First-principles data

PBEsol gives Al3PAs2 [Imm2] (on the lattice of Ga3PAs2) a polycrystalline shear wave velocity of 3.531 km/s and a θD from the mean sound velocity of 419.7 K.
SevenNet-0 (machine-learned potential) gives Ag2ZnSnTe4 [Aem2, no. 39] a polycrystalline shear wave velocity of 1.101 km/s and a θD from the mean sound velocity of 115.2 K.
GFN1-xTB (tight binding) predicts that SnSi3C2Ge2 [Cm, no. 8] has a polycrystalline shear wave velocity of 3.500 km/s and a θD from the mean sound velocity of 452.4 K.
PBE gives Hg3SSeTe [P3m1, no. 156] (remark: doubtful: the k-mesh, or the interpolation on it, may be too coarse) a polycrystalline shear wave velocity of 1.237 km/s and a θD from the mean sound velocity of 131.6 K.
PBEsol predicts that Sc5InN6 [C2/m, no. 12] has a polycrystalline shear wave velocity of 5.310 km/s and a θD from the mean sound velocity of 777.2 K.
As measured, Ge (cubic, Fd-3m) has a transverse speed of sound of 3.207 km/s (0 K). As measured, Ge (diamond, Fd-3m) has a Debye temperature of 370 K. GFN1-xTB (tight binding) predicts that lonsdaleite Ge has a polycrystalline shear wave velocity of 2.501 km/s and a θD from the mean sound velocity of 287.2 K.
MACE-MPA-0+D3(BJ) (machine-learned potential) gives CsRbPt3S4 [Cmcm, no. 63] a polycrystalline shear wave velocity of 1.255 km/s and a θD from the mean sound velocity of 145.6 K.
SevenNet-0 (machine-learned potential) predicts that ScInSi2O7 [C2/m, no. 12] has a polycrystalline shear wave velocity of 3.877 km/s and a θD from the mean sound velocity of 562.5 K.
In the lab, Si (Ia-3) shows a Debye temperature of 517 K (polycrystal, calorimetric, low-temperature heat capacity). In the lab, Si (Fd-3m) shows a transverse speed of sound of 5.34 km/s. vdW-DF-C09 predicts that BC8 Si has a polycrystalline shear wave velocity of 4.861 km/s and a θD from the mean sound velocity of 604.5 K.
PBEsol predicts that Al5NP3As [Imm2, no. 44] has a polycrystalline shear wave velocity of 4.103 km/s and a θD from the mean sound velocity of 516.6 K.
MACE-MPA-0 (machine-learned potential) predicts that Zn3WN4 [Pmc2_1, no. 26] has a polycrystalline shear wave velocity of 2.342 km/s and a θD from the mean sound velocity of 333.3 K.
When LiBr (Fm-3m) is measured, the Debye temperature is 245 K. When LiBr (rock salt, Fm-3m) is measured, the transverse speed of sound is 2.083 km/s (295 K, Hill average of single-crystal elastic constants, ultrasonic pulse). r2SCAN gives wurtzite LiBr a polycrystalline shear wave velocity of 1.570 km/s and a θD from the mean sound velocity of 178.9 K.
PBEsol gives Sc4InN5 [Immm, no. 71] a polycrystalline shear wave velocity of 5.183 km/s and a θD from the mean sound velocity of 757.7 K.
PBEsol gives B2Al2N3P [Pm, no. 6] a polycrystalline shear wave velocity of 5.895 km/s and a θD from the mean sound velocity of 914.7 K.
Experiment gives Al (Fm-3m) a transverse speed of sound of 3.1 km/s (273 K) and a Debye temperature of 398 K (fcc). PBE gives Al [Fm-3m, no. 225] a polycrystalline shear wave velocity of 3.200 km/s and a θD from the mean sound velocity of 420.5 K.
PBE predicts that Ti2GaAl [Cmmm] has a polycrystalline shear wave velocity of 3.675 km/s and a θD from the mean sound velocity of 482.1 K.